VSSe, nanosheet / RPBE / spin polarisation near the Fermi level -3.37 %
TiPO3, nanosheet / r2SCAN meta-GGA / work function Φ 4.27 eV
Mo6Cu7 in R-3m, +1% biaxial strain in the (0001) plane / DFT-LDA / average DOS within approximately ±0.4 eV of the Fermi level 0.798 states/eV per atom / elastic strain energy 3.442 meV per atom / average of the two in-plane principal stresses (tension taken as positive) 4.340 GPa
SnGeSe4 in P-42_1m / r2SCAN meta-GGA / E_form -0.06 eV per atom
CsRbCl2 in R-3m / DFT (PBE) / mean atomic volume 40.9 Å3/atom
Mg4Si3GeN8 in P1 / SevenNet-0+D3(BJ) (machine-learned potential) / bulk modulus 175 GPa
La2NiSnO6 in Fm-3m, under an applied pressure of 10 GPa / PBEsol+U / net magnetic moment μ 0.20 μB per atom
Fe2NCl in P3m1 / PET-OMat-S (machine-learned potential) (remark: without LO-TO splitting) / highest Γ-point phonon frequency 598 cm^-1
LaYAl2O6 in P4/mmm / DFT (PBEsol) (remark: doubtful) / orientationally averaged effective hole mass (harmonic average) 0.833 m₀
lead(II) telluride (PbTe) in P6_3/mmc / GW (G₀W₀@PBE) (remark: doubtful: the step to a band edge, which was taken from another method's bands, may not hold here) / calculated band gap 0.29 eV; vs lab value: PbTe (rock salt, Fm-3m): band gap = 0.31 eV (300 K)
SrNdV2O5 in P4/mmm / PET-OMat-S (machine-learned potential) / bulk modulus 135 GPa
CsCl-type rubidium chloride, ε_biax = -0.5% in the (110) plane / DFT (PBEsol) (remark: without LO-TO splitting) / highest Γ-point phonon frequency 107 cm^-1; vs lab value: RbCl (Fm-3m): highest zone-centre phonon = 118 cm⁻¹ (film, far-infrared transmission)
CrTi2HfN4 in P2/m, ε_biax = -0.8% in the (001) plane / DFT-LDA / maximum distance from Cr to its first-shell neighbors 2.102 Å / out-of-plane strain normal to (001) 0.658 %
Ga2SeS, sheet, +1% biaxial strain in its plane / HSE06@PBE / calculated smallest direct gap 2.716 eV
Pb2SeSO6 in Pm / DFT (PBEsol) / mean atomic volume 15.0 Å3/atom
Li2CaMgP2O8 in P-3 / SevenNet-0 (machine-learned potential) (remark: without LO-TO splitting) / highest Γ-point phonon frequency 1072 cm^-1
Y2ScAlN4 in I4/mmm / WC (remark: doubtful) / conduction-band effective mass 0.24 m₀
HfZrSn4S12, nanosheet, uniaxially strained by +4% along a shortest lattice vector / MACE-MPA-0 (machine-learned potential) / elastic strain energy 11.98 meV per atom / uniaxial stress (tension positive) 2.309 N/m
boron nitride (BN) in Fmm2 / GFN1-xTB (tight binding) / ΔE relative to P63/mmc 0.46 meV per atom
GeSi3C4 in Cm / GFN1-xTB (tight binding) / average DOS within approximately ±0.2 eV of the Fermi level 0.165 states/eV per atom
Ru11Ni in Pmm2 / DFT-LDA / average DOS within approximately ±0.4 eV of the Fermi level 0.951 states/eV per atom
zhangpeishanite (BaFCl), [110] axis strained uniaxially by -0.5% / PET-OMAD-S (machine-learned potential) / mean atomic volume 22.6 Å3/atom; vs lab value: unstrained BaFCl (P4/nmm): volume = 23.56 Å³/atom (diffraction)
lead scandium niobate (Pb2ScNbO6) in P4/mmm / DFT (PBEsol) (remark: doubtful) / orientationally averaged effective hole mass (harmonic average) 0.453 m₀
OsRu3Sb8 in C2/m / PET-OMat-S (machine-learned potential) (remark: without LO-TO splitting) / highest Γ-point phonon frequency 231 cm^-1